DFT results

compound & symmetry & case & method & remark & result & lab value \\
\hline
Ag₂GaLi & Fm-3m, no. 225 & - & PET-MAD-S 1.6 (machine-learned potential) & without LO-TO splitting & highest Γ-point phonon frequency 340 cm⁻¹ & - \\
Zn2SSe & P21/m & - & GGA-PBE & - & first-shell ⟨d⟩ at the Zn site 2.826 Å & - \\
tetragonal HfO₂ & - & -1.2% uniaxial strain along [001] & MACE-MPA-0+D3(BJ) (machine-learned potential) & - & elastic strain energy 1.519 meV per atom; uniaxial stress (tension positive) -3.773 GPa & - \\
Ba₂Sn₃ & Immm, no. 71 & +0.8% biaxial strain in the (010) plane & GGA-PBEsol & - & V/N 35 Å^3/atom & - \\
AgSe₂Tl & P3m1, no. 156 & - & GGA-PBEsol & doubtful: the k-mesh, or the interpolation on it, may be too coarse & D(E) averaged from about 0.2 eV below to about 0.2 eV above EF 0.270 states/eV per atom; average vF 2.617 10⁵ m/s & - \\
Al₃GaO₆ & R3, no. 146 & - & DFT-LDA & doubtful: it includes the strain energy of another functional's geometry & E_form -3.1 eV/atom & - \\
AlCu₂Se₂ & I4/mmm, no. 139 & - & PET-OMat-S (machine-learned potential) & doubtful: the cell is unstable against strain in DFT & C11 81.83 GPa; C12 14.84 GPa; C13 29.93 GPa; C33 123.6 GPa; C44 -30.10 GPa & - \\
gamma-TiAl & P4/mmm & - & GGA-PBEsol & - & V/N 16 Å^3/atom & - \\
Al₄As₃Sb & P-43m, no. 215 & -0.75% biaxial strain in the (001) plane & PET-OMAD-S+D3(BJ) (machine-learned potential) & - & V/N 23 Å^3/atom & - \\
Cl₂CsITi & P4/mmm, no. 123 & -0.75% uniaxial strain along [100] & LDA (VWN) & - & D(E) averaged from about 0.2 eV below to about 0.2 eV above EF 0.849 states/eV per atom; electron spin polarization in an energy window around EF 99.16 %; highest spin moment of any atom 1.522 μ_B & - \\
L12-ordered Fe₃Pt & - & +1% biaxial strain in the (001) plane & r²SCAN & - & D(E) averaged from about 0.2 eV below to about 0.2 eV above EF 0.847 states/eV per atom; average vF 3.199 10⁵ m/s; electron spin polarization in an energy window around EF -67.16 %; highest spin moment of any atom 3.062 μ_B; elastic strain energy -4.742 meV per atom; mean in-plane stress σ∥ (positive = tensile) -4.308 GPa & unstrained Fe3Pt (Pm-3m): ordered moment = 2.7 μB (for Fe) \\
InGaAl2P4 & Pm & -0.75% uniaxial strain along [010] & r²SCAN & - & V/N 22 Å^3/atom & - \\
SnZrS4 & P3m1 & - & rVV10 & - & harmonic mean of the directional hole effective masses 0.839 m_e & - \\
Cr₃NPd & Pm-3m, no. 221 & - & GGA-PBE & doubtful & V/N 11 Å^3/atom & - \\
SiGe & Pmma & +3% biaxial strain in the (010) plane & AM05 & - & V/N 22 Å^3/atom & - \\
W4CoP & P4/mcc & - & DFT-LDA & - & D(E) averaged from about 0.4 eV below to about 0.4 eV above EF 0.518 states/eV per atom & - \\
Mg₄O₈PbSi & F-43m, no. 216 & - & GGA-PBEsol & - & a-axis length 8.447 Å; volumetric mass density 5.075 g cm⁻³; mean nearest-neighbour distance 1.895 Å & - \\
PdPtSn₈ & C222, no. 21 & +1% uniaxial strain along [100] & GGA-PBEsol & - & V/N 23 Å^3/atom & - \\
In₃Ni₂Pd & Cmmm, no. 65 & +1% biaxial strain in the (001) plane & CHGNet 0.3.0 (machine-learned potential) & - & elastic strain energy 1.642 meV per atom; mean in-plane stress σ∥ (positive = tensile) 1.393 GPa & - \\
FeMn₃Ni₁₂ & P4/mmm, no. 123 & +3% biaxial strain in the (001) plane & SevenNet-l3i5 (machine-learned potential) & - & V/N 11 Å^3/atom & - \\
CTi & P6₃mc, no. 186 & - & GGA-PBEsol & - & V/N 12 Å^3/atom & CTi (Fm-3m): volume = 10.13 Å³/atom (diffraction) \\
WO3 & P4/nmm & -1.5% biaxial strain in the (100) plane & PW91 & doubtful: it includes the strain energy of another functional's geometry & elastic strain energy 17.59 meV per atom & - \\
CoO₄V & Cmmm, no. 65 & - & DFT-LDA & - & D(E) averaged from about 0.2 eV below to about 0.2 eV above EF 0.514 states/eV per atom & - \\
MoSSe & - & 2D form & GGA-PBEsol & doubtful & work function Φ 4.5 eV & - \\